| formula | space group | system | functional | calculated bandgap [eV] | measured |
|---|---|---|---|---|---|
| LiAcTe2 | P3m1, No. 156 | - | r²SCAN+rVV10 | 2.3 | - |
| CdCl2-type CdBr2 | R-3m | - | HSE06 | 4.0 | band gap 4.5 eV |
| YPd2P2 | I4/mmm, No. 139 | - | r2SCAN | 0.0 | - |
| V5Sb4 | I4/m | no spin | r2SCAN | 0.0 | - |
| beta-HfNBr | - | - | HSE06 | 2.8 | - |
| half-Heusler LiMgSb | F-43m | - | HSE06 | 1.7 | - |
| BaAl2 | Imma, No. 74 | - | PBE | 0.0 | - |
| Ag3NbTe4 | P-43m, No. 215 | start: HSE06 | GW (G0W0 from HSE06) | 1.9 | - |
| AuBO3 | C2/c, No. 15 | - | HSE06 | 2.6 | - |
| FeGaO2Cl2 | P2_1, No. 4 | - | r²SCAN+U | 2.7 | - |
| MgTeF6 | R-3, No. 148 | - | DD-r²SCANH with spin-orbit coupling | 7.8 | - |
| BaSi2O5 | Pmn2_1, No. 31 | - | HSE06 | 6.7 | - |
| SrTaF7 | P2_1, No. 4 | - | r2SCAN | 5.2 | - |
| Ba2ScO3I | P4/nmm, No. 129 | - | HSE06+D3 | 4.3 | - |
| K7GdO5 | P1 | - | r2SCAN | 1.8 | - |
| ZrSi3 | Cmcm, No. 63 | without spin polarization | r2SCAN | 0.0 | - |
| SrHfO3 | Pnma, No. 62 | - | r2SCAN | 4.8 | SrHfO3 (Pnma): band gap 6.1 eV (film, spectroscopic ellipsometry) |
| Li2Si2O5 | Ccc2, No. 37 | - | HSE06 | 7.2 | - |
| LaAl3C3 | Pm-3n | - | r2SCAN | 0.6 | - |
| Ca3NF3 | Pm-3m, No. 221 | - | evGW0 | 4.6 | - |
| hexagonal InGaO3 | - | - | HSE06 | 3.3 | InGaO3 (β-Ga2O3 type, C2/m): band gap 3.3 eV (approximate) |
| Pb6BeI14 | R3, No. 146 | - | rev-vdW-DF2 | 2.3 | - |
| K2Ca(CO3)2 | R-3m, No. 166 | - | HSE06+D3 | 6.4 | - |
| GaAlWO6 | P4_2nm, No. 102 | - | HSE06 | 2.9 | - |